{"formula": "hafnium(IV) telluride", "sg": "P6₃mc, no. 186", "case": "at 4.5 GPa", "xc": "r2SCAN+D3(BJ)", "volume [Å^3/atom]": 27.7}
{"formula": "LaCoH6", "sg": "R-3m", "case": "-1.5% biaxial strain in the (0001) plane", "xc": "MS2", "volume [Å^3/atom]": 8.2}
{"formula": "CsSrH2F", "sg": "P4/mmm", "case": "at 1.5 GPa", "xc": "BEEF-vdW", "remark": "without LO-TO splitting", "highest-frequency Γ mode without LO–TO splitting [1/cm]": 1059}
{"formula": "Sr₄N₂HCl", "sg": "R3̄m, no. 166", "xc": "PBE0", "remark": "without LO-TO splitting", "highest-frequency Γ mode without LO–TO splitting [1/cm]": 775}
{"formula": "BaRaCaSO₆", "sg": "F4̄3m, no. 216", "xc": "PBEsol", "enthalpy of formation [eV/atom]": -2.32}
{"formula": "CaNiPdSi₂", "sg": "I4̄m2, no. 119", "xc": "PBEsol", "elastic constant C33 [GPa]": 193.5, "elastic constant C44 [GPa]": 61.94, "VRH Poisson's ratio": 0.307, "polycrystalline longitudinal elastic wave velocity v_l [km/s]": 5.864, "S-wave velocity of the polycrystalline material [km/s]": 3.097, "Debye temperature from elastic constants [K]": 408.8}
{"formula": "ordered In₀.₄Al₀.₆As₀.₆Sb₀.₄", "sg": "R3m, no. 160", "xc": "HSE06", "remark": "doubtful: the gap is so narrow that the bands may be inverted", "hole effective mass m_h* harmonically averaged over directions [m_e]": 0.138}
{"formula": "InBiTe2", "sg": "R3m", "xc": "LDA", "bulk modulus B_0 [GPa]": 34}
{"formula": "ordered Al₀.₅In₀.₅N", "sg": "P4̄m2, no. 115", "case": "+2% uniaxial strain along [100]", "xc": "SOGGA11", "minimum optical phonon frequency ω_min at the Γ point (imaginary modes negative) [1/cm]": 200.9}
{"formula": "SrSbAsO₆", "sg": "P312, no. 149", "xc": "rev-vdW-DF2", "remark": "doubtful: it includes the strain energy of another functional's geometry", "enthalpy of formation [eV/atom]": -1.98}
{"formula": "CuAu₂AsS₄", "sg": "I4̄2m, no. 121", "xc": "PBEsol", "theoretical band gap [eV]": 0.00}
{"formula": "In₂AlN₃", "sg": "P3m1, no. 156", "case": "at 15 GPa", "xc": "PET-OMAD-S (machine-learned potential)", "volume [Å^3/atom]": 12.7}
{"formula": "Sr₂Zn₂In₂Cd₃Ga", "sg": "C2, no. 5", "xc": "PBEsol", "DOS within ~0.4 eV of E_F [states/eV per atom]": 0.423, "highest Gamma-point phonon wavenumber of the calculated cell [1/cm]": 195.2, "SrZnInGa₂–SrZnInCd₂ mixing energy (Imm2 endmembers as reference) [meV atom⁻¹]": 8.533}
{"formula": "MgHg3S2Se2", "sg": "R3m", "case": "on the lattice of MgCd3S2Se2", "xc": "MACE-MPA-0 (machine-learned potential)", "remark": "without LO-TO splitting", "highest-frequency Γ mode without LO–TO splitting [1/cm]": 282}
{"formula": "aluminium antimonide", "case": "+1.6% biaxial strain in the (110) plane", "xc": "PBEsol", "volume [Å^3/atom]": 30.0, "measured": "unstrained AlSb (F-43m): volume = 28.86 Å³/atom (diffraction)"}
{"formula": "ordered CsMg₀.₅Cd₀.₅As", "sg": "P4̄m2, no. 115", "xc": "PBEsol", "elastic constant C13 [GPa]": 12.00, "elastic constant C33 [GPa]": 24.29, "elastic constant C44 [GPa]": 11.61, "VRH Poisson's ratio": 0.206, "polycrystalline longitudinal elastic wave velocity v_l [km/s]": 2.873, "S-wave velocity of the polycrystalline material [km/s]": 1.748}
{"formula": "Si₂Se₃", "sg": "R3̄m, no. 166", "xc": "LDA", "volume [Å^3/atom]": 19.8}
{"formula": "BaSrAuAg", "sg": "F-43m", "xc": "LDA", "DOS within ~0.2 eV of E_F [states/eV per atom]": 0.686, "average Fermi velocity [10⁵ m/s]": 5.285}
{"formula": "Sb2O3", "sg": "P21/c", "case": "-3.6% biaxial strain in the (010) plane, other dimensions held", "xc": "rVV10", "remark": "without LO-TO splitting", "highest-frequency Γ mode without LO–TO splitting [1/cm]": 590, "measured": "unstrained Sb2O3 (Pccn): highest zone-centre phonon = 683 cm⁻¹ (by Raman scattering)"}
{"formula": "Ag₂ZnSiTe₄", "sg": "I4̄2m, no. 121", "xc": "LDA", "remark": "doubtful: the gap is so narrow that the bands may be crossed or inverted", "theoretical band gap [eV]": 0.06}
{"formula": "LiCdBiF6", "sg": "P3", "xc": "PBEsol", "Debye temperature from elastic constants [K]": 312.4}
{"formula": "Ba₃Sc₂ZrSO₈", "sg": "C2/m, no. 12", "xc": "HSE06", "volume [Å^3/atom]": 15.6}
{"formula": "InSb2Te", "sg": "P-1", "case": "-1% biaxial strain in the (010) plane", "xc": "PBEsol", "strain energy per atom [meV atom⁻¹]": 1.760, "⟨σ_∥⟩ (tension positive) [GPa]": -0.975}
{"formula": "Ca₃SrNb₂O₉", "sg": "P3̄m1, no. 164", "xc": "r2SCAN+rVV10", "CBM effective mass [m_e]": 0.70}
{"formula": "ordered Ge₀.₅Si₀.₅C", "sg": "R3m, no. 160", "case": "at 5 GPa", "xc": "EV93", "theoretical band gap [eV]": 0.52}
{"formula": "ThOHCl", "sg": "R3̄m, no. 166", "xc": "vdW-DF2", "volume [Å^3/atom]": 18.0}
{"formula": "Ba₃GeS₅", "sg": "P4̄3m, no. 215", "xc": "PBEsol", "highest Gamma-point phonon wavenumber of the calculated cell [1/cm]": 378.6, "VRH Poisson's ratio": 0.355, "polycrystalline longitudinal elastic wave velocity v_l [km/s]": 3.997, "S-wave velocity of the polycrystalline material [km/s]": 1.893, "Debye temperature from elastic constants [K]": 201.7}
{"formula": "Mg₇In", "sg": "Fm3̄m, no. 225", "xc": "r2SCAN", "volume [Å^3/atom]": 22.6}
{"formula": "LiNbPtCd", "sg": "F4̄3m, no. 216", "xc": "LDA", "volume [Å^3/atom]": 15.3}
{"formula": "Ti₂AlSn", "sg": "I4̄m2, no. 119", "xc": "r2SCAN", "DOS within ~0.2 eV of E_F [states/eV per atom]": 0.612, "average Fermi velocity [10⁵ m/s]": 3.600, "polarization-averaged intraband plasma energy [eV]": 3.679, "Drude ħω_p (ab-plane component) [eV]": 3.730, "Drude plasma energy ħω_p along the c axis [eV]": 3.574, "orientationally averaged ρλ figure of merit [10⁻¹⁶ Ω m²]": 14.74}
{"formula": "wurtzite CdTe", "sg": "P63mc", "case": "+1% uniaxial strain along [0001], other dimensions held", "xc": "r2SCAN", "strain energy per atom [meV atom⁻¹]": 0.757, "stress along the uniaxial loading direction (positive for tension) [GPa]": 0.683}
{"formula": "AgAl₄", "sg": "R3̄m, no. 166", "case": "-1% uniaxial strain along [11-20]", "xc": "r2SCAN", "remark": "without LO-TO splitting", "highest-frequency Γ mode without LO–TO splitting [1/cm]": 338}